Calculated properties

Crystal  Space group  System  Method  Remark  Result  experimental value
RuSeTe  P213  (001) surface, 9.2 Å film  r2SCAN  -  electron affinity 4.33 eV  -
Sn2Ge3C  Imm2  (100) face, 7.8-Å-thick slab  HSE06  doubtful: it includes the strain energy of another functional's geometry  surface energy σ 0.61 J/m2  -
Mn3Al2B2  Cmmm  (100) surface, 4.3 Å film  HSE06  doubtful  electron work function 4.23 eV  -
Pd2Si  P31m  Cu_Pd (4-fold site), 1 in every 18 substituted  PBEsol  -  ΔE_sub 0.87 eV  -
LaAu2In2  I4/mmm  -  PBEsol  -  elastic stiffness coefficient c33 130.4 GPa; elastic stiffness coefficient c44 27.89 GPa; Poisson's ratio from the Hill-averaged bulk and shear moduli 0.383; polycrystalline P-wave velocity 3.355 km/s; transverse acoustic velocity vT in polycrystalline form 1.461 km/s; elastic-constant Debye temperature TD 171.8 K  -
ordered Ga0.4Al0.6P0.2As0.8  Imm2  (100) face, 8.0-Å-thick slab  LDA  -  electron affinity 4.22 eV  -
ordered PbS0.75Te0.25  Amm2  neutral Vac_Te, 32-atom supercell  OFR2  -  calculated gap between the highest occupied and lowest unoccupied levels 0.052 eV  -
NaLiV2Se3S  C2/m  -  r2SCAN+D3(BJ)  doubtful: it includes the strain energy of another functional's geometry  heat of formation -1.12 eV per atom  -
Zr2Ti2CuAg  P4mm  -  HSE06  -  incompressibility 115 GPa  -
InGaAlAs3  P3m1  (11-20) surface, 4.1 Å film  PBEsol  -  electron affinity 3.71 eV  -
LaMnAl11  P-1  Zn substituting for Al (next to 10 Al), 1 in 22  HSE03  -  electronic density of states near the Fermi level (within about 0.4 eV) 0.379 states/eV per atom  -
MgScIrNi  F-43m  (110) face, 11.0-Å-thick slab  vdW-DF3-opt2  -  electronic density of states near the Fermi level (within about 0.2 eV) 0.507 states/eV per atom  -
PrCu2Sn2  P4/nmm  -  SOGGA  doubtful: it includes the strain energy of another functional's geometry  heat of formation -0.43 eV per atom  -
BaTiO3  C2/c  (110) face, 15.1-Å-thick slab  SevenNet-0 (machine-learned potential)  -  surface energy σ 0.40 J/m2  -
Ca2LaIr  Pnma  (100) face, 11.3-Å-thick slab  HSEsol  doubtful: it includes the strain energy of another functional's geometry  surface energy σ 0.91 J/m2  -
ordered Cs2S0.5Se0.5  R-3m  P_S, 1 in every 4 substituted  PBEsol+D3(BJ)  -  calculated gap between the highest occupied and lowest unoccupied levels 0.172 eV  -
Bi2Se3  R-3c  -  HSEsol  -  calculated bandgap 1.15 eV  Bi2Se3 (tetradymite type, R-3m): band gap = 0.28 eV
Ta4C2SbAs  P-6m2  -  PBEsol  -  electronic density of states near the Fermi level (within about 0.4 eV) 0.371 states/eV per atom  -
La2Ni3PtSi2Ge2  I2_12_12_1  -  mBEEF  doubtful: it includes the strain energy of another functional's geometry  heat of formation -0.85 eV per atom  -
ordered In0.25Ga0.75P0.5As0.5  Cm  (010) face, 4.0-Å-thick slab  HSE06@PBE  -  calculated lowest direct bandgap 2.630 eV  -
La2CuSn6  Amm2  (010) face, 8.9-Å-thick slab  MS-PBEl  -  electronic density of states near the Fermi level (within about 0.2 eV) 0.483 states/eV per atom  -
CoPt4Pd  P4/mmm  -  PBEsol  -  transverse acoustic velocity vT in polycrystalline form 2.190 km/s; elastic-constant Debye temperature TD 302.5 K  -
Y4SiSeS2  P2/m  N_S (site 1 of 2), 25% N doping  LAK  -  electronic density of states near the Fermi level (within about 0.4 eV) 0.289 states/eV per atom  -
La2ZrO5  Cmcm  neutral Li interstitial, 32-atom cell  AM05  -  calculated width of the largest electronic gap close to EF 3.519 eV; calculated gap between the highest occupied and lowest unoccupied levels 0.000 eV  -
MgAg2TiS4  I-4  -  PBEsol  -  volume per atom 22.0 Å³ per atom  -
Mg4IrPtAl2  P-6m2  -  PBEsol  -  electronic density of states near the Fermi level (within about 0.4 eV) 0.446 states/eV per atom  -
Mg3WPt12  P4/mmm  -  r2SCAN+SOC  -  electronic density of states near the Fermi level (within about 0.4 eV) 0.662 states/eV per atom  -
Sc5Ag4Al  P4/mmm  -  LDA  doubtful: it includes the strain energy of another functional's geometry  heat of formation -0.37 eV per atom  -
CaYO2Cl  C2/m  -  PBEsol  -  heat of formation -3.16 eV per atom  -
CrPS4  C2/m  -  rev-vdW-DF2  -  max. atomic spin moment ms 2.773 μ_B  ordered moment = 2.8 μB (for Cr, give or take 0.1, at 3 K, by neutron diffraction, on a powder)
InGa5BAs7  R3m  Be_Ga (site 3 of 5), 5% Be doping  HSE06  -  calculated width of the largest electronic gap close to EF 0.303 eV; calculated gap between the highest occupied and lowest unoccupied levels 0.000 eV  -
BeLa3LuS7  P63  Sb substituting for S (site 1 of 3), 1 in 14  HSE06  doubtful: it includes the strain energy of another functional's geometry  ΔE_sub 3.90 eV  -